CaCd₂Sb₂ in P3̄m1, No. 164 | DFT-HSE06 | calculated least direct gap: 0.87 eV
MnRhAs in P-62m | DFT-r2SCAN | density: 8.58 g/cm³ | energy above competing phases: -19 meV/atom | cohesive energy: 4.36 eV/atom | states at Fermi level: 0.54 per eV per atom
Ti₂V₂O₇ in C2/m, No. 12 | r2SCAN+U | density: 3.86 g/cm³ | energy above competing phases: 89 meV/atom
C15 CaAl2 in Fd-3m, (331) surface | DFT-r2SCAN | surface energy: 1.00 J/m2
Pb₃AsI₃ in P2₁/m, No. 11 | r2SCAN+rVV10 | density: 6.91 g/cm³ | energy above competing phases: 3 meV/atom | cohesive energy: 2.91 eV/atom
Sr₂H₂ICl in P4mm, No. 99 | DFT-HSE06 | calculated least direct gap: 4.98 eV
MgZn₂S₃ in Cmc2₁, No. 36 | r2SCAN+rVV10 | bulk modulus: 73 GPa
Ca₃NBr₃ (001) in P2₁/m, No. 11 | r2SCAN+rVV10 | surface energy: 0.21 J/m2
Cs2CeCl6 in P-3m1 | DFT-HSE06 | calculated least direct gap: 3.21 eV
NaAlPH in P6₃mc, No. 186 | DFT-HSE06 | calculated band gap: 3.13 eV
low-temperature monoclinic BaBiO₃ in P2₁/c, No. 14 | DFT-r2SCAN | formation energy: -2.00 eV/atom
SrZn₂N₂ in P3̄m1, No. 164, gap: own, wavelength: 589, thickness: 500 | r2SCAN with independent particles and r2SCANh's gap, at long wavelengths | long-wave refractive index by independent particles: 2.56 | long-wave birefringence by independent particles: 0.018
Sc₃TiO₆ in R3, No. 146 | DFT-r2SCAN | mean voltage with Li down to 0.05 V: 0.71 V | capacity for Li down to 0.05 V: 288 mAh/g | change of volume with Li down to 0.05 V: 22 %
SbB₃O₆ in C2, No. 5 | r2SCAN+rVV10 | volume: 10.7 Å³/atom
Mn₂Co₃Ga in Cmmm, No. 65 | DFT-r2SCAN | volume: 11.8 Å³/atom
Ca₃P₂ in P3̄m1, No. 164 | diffusion Monte Carlo on cohesion (with LDA's fixed nodes, against r2SCAN) | correction by diffusion Monte Carlo to the cohesive energy: -0.21 eV per atom
CaPb₇ in Fm3̄m, No. 225 | DFT-r2SCAN | density: 10.11 g/cm³ | energy above competing phases: 19 meV/atom | cohesive energy: 2.91 eV/atom | states at Fermi level: 0.41 per eV per atom
Th₂RuSi₃ (110) in Imm2, No. 44 | DFT-r2SCAN | work function: 3.59 eV
CoCrO₄ in Cmcm, No. 63 | DFT-HSE06 | calculated band gap: 2.60 eV
ordered Cd₀.₂Zn₀.₈S in Imm2, No. 44 | DFT-r2SCAN | calculated band gap: 2.31 eV [measured: Cd0.2Zn0.8S (alloy, F-43m): band gap = 3.25 eV (film, 190 nm, optical absorption)]
ordered ScSe₀.₂₅S₀.₇₅ in Cmmm, No. 65 | derived from ABINIT (r2SCAN) and from the RPA on formation and cohesion (on r2SCAN's orbitals) | disagreement between the RPA's formation energy and the functional's: 0.071 eV per atom
LaAgZnAs2 in P2/m | DFT-r2SCAN | magnetic moment: 0.00 μB/atom
Nb₂V₂CoNi in Amm2, No. 38 | r2SCAN+DMFT at 600 K with a fixed double counting, paramagnetic | paramagnet's gap by DMFT: 0.0 eV | mass enhancement by DMFT: 1.23 | electronic heat capacity coefficient γ by DMFT, per formula unit: 16.5 mJ/(mol K²) | largest instantaneous local moment along one axis by DMFT: 1.87 μB | paramagnet's largest lasting local moment along one axis by DMFT: 0.24 μB
KLiS in P4/nmm, No. 129 | DFT-r2SCAN | volume: 21.5 Å³/atom